Calculated properties

1. rhombohedral In7P2As4Sb in R3m, at 4 GPa: PET-OMAD-S+D3(BJ) (machine-learned potential) volume per atom 26 Å3/atom
2. orthorhombic CO (carbon monoxide) in Pnma: HSE06+D3 volume per atom 22 Å3/atom
3. hexagonal Sc4AlC2Pb in P-6m2: r²SCAN volume per atom 18 Å3/atom
4. C4H4Cl2HgN2O in P21/c, at 6 GPa: r2SCAN+D3(BJ) volume per atom 11 Å3/atom; vs measured: C4H4Cl2HgN2O (P21/c) at ambient pressure: volume 13.60 Å³/atom (295 K, diffraction)
5. tetragonal Hf3Mn2Ag in P4/mmm: GGA-PBEsol volume per atom 16 Å3/atom
6. epsilon-cobalt metal in P4_132: GGA-PBEsol volume per atom 11 Å3/atom; vs measured: Co (Fm-3m): volume 11.13 Å³/atom (diffraction)
7. orthorhombic Ce2Li2O2TeS in Imma: SOGGA volume per atom 18 Å3/atom
8. hexagonal Sc4AuHgC2 in P-6m2: GGA-PBEsol volume per atom 17 Å3/atom